Simulation summary

r2SCAN gives CaGeF6 in R-3, No. 148 a bulk modulus B of 12 GPa.
PBEsol gives Sc3IrRh2Ga3 in P-62m, No. 189 a bulk modulus B of 139 GPa.
PBEsol gives TaNbN2 in Pmma, No. 51 a bulk modulus B of 353 GPa.
PBEsol gives Zr4CN in I-4m2, No. 119 a bulk modulus B of 159 GPa.
PBEsol gives BSi2Bi in I-42d, No. 122 a bulk modulus B of 89 GPa.
PET-OMat-S (machine-learned potential) gives Pd4GeSi in P4/mmm, No. 123 a bulk modulus B of 140 GPa.
MACE-MPA-0 (machine-learned potential) gives CaLaPdZn in F-43m, No. 216 a bulk modulus B of 47 GPa.
PBEsol gives Nb3Ru4Al in I4/mmm a bulk modulus B of 251 GPa.
r2SCAN predicts that chalcopyrite CdGeP2 in I-42d has a bulk modulus B of 74 GPa.
PBEsol gives Fe2Pd3Au in P4/mmm, No. 123 a bulk modulus B of 190 GPa.
EAM (force field) predicts that WPtAl in P4/nmm, No. 129 has a bulk modulus B of 135 GPa.
PET-OMAD-S (machine-learned potential) predicts that Sr3S2Se in P-3m1 has a bulk modulus B of 48 GPa.
optB88-vdW gives LiHg2TlSe2S2 in C2, No. 5 a bulk modulus B of 37 GPa.
WC predicts that Li3ClI2 in Imm2, No. 44 has a bulk modulus B of 19 GPa.
LDA predicts that PbHgBr2I2 in C2/m, No. 12 has a bulk modulus B of 19 GPa.
PBEsol predicts that KLiCdO2 in P3m1, No. 156 has a bulk modulus B of 64 GPa.
SevenNet-0 (machine-learned potential) gives SrCaMgGa in F-43m, No. 216 a bulk modulus B of 27 GPa.
PET-OMat-S (machine-learned potential) gives V4Cr2N3 in C2, No. 5 a bulk modulus B of 266 GPa.
PBEsol predicts that Mg3ZnSe4 in R-3m has a bulk modulus B of 69 GPa.
PBEsol gives CrMoPd8 in P4/m, No. 83 (remark: not the ground state) a bulk modulus B of 206 GPa.
vdW-DF-cx predicts that CdYAsSe in R3m, No. 160 has a bulk modulus B of 48 GPa.
PBEsol gives WTi3N4 in P3m1, No. 156 a bulk modulus B of 230 GPa.
PET-OMAD-S (machine-learned potential) predicts that Hg2SSe in P6_3mc, No. 186 has a bulk modulus B of 53 GPa.
PET-OMat-S (machine-learned potential) gives Fe2Rh6Al3Ga in I4mm, No. 107 a bulk modulus B of 185 GPa.
PET-OMat-S+D3(BJ) (machine-learned potential) gives Ag2CdO4 in I41/a a bulk modulus B of 112 GPa.
PBEsol gives NaRbTe in F-43m, No. 216 a bulk modulus B of 15 GPa.
PET-OMAD-S (machine-learned potential) gives MgWO4 in Cmcm a bulk modulus B of 57 GPa. Experimentally, MgWO4 (wolframite, P2/c) has a bulk modulus of 160 GPa (powder, high-pressure x-ray diffraction).
PET-OMAD-S (machine-learned potential) predicts that Zr2N in P4_2/mnm, No. 136 has a bulk modulus B of 169 GPa.
PBEsol predicts that KLuO2 in P6_3/mmc, No. 194 has a bulk modulus B of 93 GPa.
PBEsol gives MgScZnPt in P4mm, No. 99 a bulk modulus B of 85 GPa.
PET-MAD-S 1.6 (machine-learned potential) predicts that Rb3KPo2 in P-4m2, No. 115 has a bulk modulus B of 12 GPa.
PBEsol gives MgCdZn2Te2S2 in Cm a bulk modulus B of 53 GPa.